First-principles data

We ran r2SCAN+D3(BJ)-ATM on VTaO4 (space group P2/c) and found that its maximum site-projected spin moment is 1.635 μB. When O substituting for S (site 1 of 2) in BaSr2S3 (space group Immm) (1 in 15) is calculated with r²SCAN, the substitutional energy is -0.01 eV. When Ta5MoIr6 (space group Pm) is calculated with MACE-MPA-0 (machine-learned potential), the modulus of rigidity (Hill average) is 98.41 GPa, the Young's modulus E in the Hill approximation is 264.0 GPa, the highest Γ-point phonon frequency of the simulation cell is 174.7 cm-1, the excess enthalpy over a mechanical mixture of Pmma MoIr and Pmma TaIr is 3.457 meV per atom, the Poisson's ratio (Voigt–Reuss–Hill average) is 0.342 and the vL (polycrystal) is 4.676 km/s. When the neutral v_Cl defect in ScHCl (space group R-3m) (24-site supercell) is calculated with r2SCAN+D3(BJ), the average displacement of first-nearest-neighbor atoms away from the defect site is -0.032 angstrom and the maximum atomic displacement in the host lattice is 0.041 angstrom. We ran PBEsol on a neutral Cs interstitial in CsRbHCl (space group R3m) (28-atom cell, from the pure elements) and found that its energy of formation is 2.05 eV. When the (110) surface of Ba3Zn2Ge4 (space group C2/m) (8.2 Å film) is calculated with r²SCAN, the calculated Eg is 0.00 eV. When the (100) face of Sc2Pt2Ga (space group Immm) (4.2 Å thick film) is calculated with MACE-MPA-0 (machine-learned potential), the surface formation energy is 1.30 J/m^2. When a neutral In vacancy (site 2 of 3) in In5Sn2Bi4 (space group P2/m) (33-atom cell) is calculated with PBEsol (remark: doubtful), the electronic density of states near the Fermi level (within about 0.4 eV) is 0.490 states/eV per atom. We ran MS1 on a neutral Pd interstitial in PdIn2 (space group I4/mcm) (24-atom cell, In-rich) (remark: doubtful: it includes the strain energy of another functional's geometry) and found that its energy of formation is 1.66 eV. We ran PBEsol on the (11-20) face of CsTlTe (space group P3m1) (12.4 Å thick film) and found that its surface formation energy is 0.15 J/m^2. When a free-standing 2D crystal of ordered WS1.4Se0.6 (space group Cm) (1 monolayer) is calculated with rVV10, the ΔHf is -0.68 eV per atom. When the neutral Se_Te defect in SrLaTeSe (space group R3m) (28-atom supercell, elemental reference states) is calculated with PBEsol, the energy of formation is -0.66 eV. We ran r²SCAN on the neutral N_i defect in Ba7Bi3O2 (space group I4/mmm) (24-atom supercell, elemental reference states) and found that its energy of formation is -0.08 eV. We ran PBEsol on the (11-20) surface of ZrTi2VN4 (space group R-3m) (6.0 Å film) and found that its workfunction is 3.21 eV. When the neutral S_Sn defect in Cu2ZnSnS4 (space group P-42c) (32-atom supercell, elemental reference states) is calculated with PBEsol, the energy of formation is 2.90 eV. When the Ni_Au defect in BaMg2Au2 (space group I4/mmm) (1/10 substitution) is calculated with PBEsol, the substitutional energy is 1.53 eV. When Ti4CN3 (space group P2/c) is calculated with r2SCAN+D3(BJ) (remark: doubtful: it includes the strain energy of another functional's geometry), the ΔHf is -1.82 eV per atom. When the (0001) face of La2Pd6P (space group R-3m) (22.6 Å thick film) is calculated with HISS (remark: doubtful: it includes the strain energy of another functional's geometry), the surface formation energy is 0.94 J/m^2. When BaCu2O2 (space group I4_1/amd) is calculated with AM05, the volume is 16.2 Å³ per atom. Measurements on BaCu2O2 (I41/amd) find a volume of 16.48 Å³/atom (diffraction). We ran r²SCAN on K substituting for Ba (site 2 of 2) in Ba3ZrFe2O9 (space group P-3m1) (1 in 9) and found that its net spin magnetic moment per cell is 23 μB. When the neutral C_i defect in Sr2AgGe2 (space group C2/m) (30-atom supercell, elemental reference states) is calculated with HSE06 (remark: doubtful: it includes the strain energy of another functional's geometry), the energy of formation is 2.25 eV. When ordered Rb0.5K1.5TeBr4I2 (space group Pm) is calculated with PET-OMAD-S+D3(BJ) (machine-learned potential), the volume is 33.4 Å³ per atom. We ran PET-MAD-S 1.6 (machine-learned potential) on Te substituting for Se (site 3 of 3) in NbMo3S2Se6 (space group P-6m2) (1 in 18) (remark: doubtful: it includes the strain energy of another functional's geometry) and found that its substitutional energy is 0.75 eV. We ran PET-MAD-S 1.6 (machine-learned potential) on CaSc2Pd2 (space group P4/mbm) (remark: without LO-TO splitting) and found that its highest optical phonon frequency at Γ is 234 cm-1.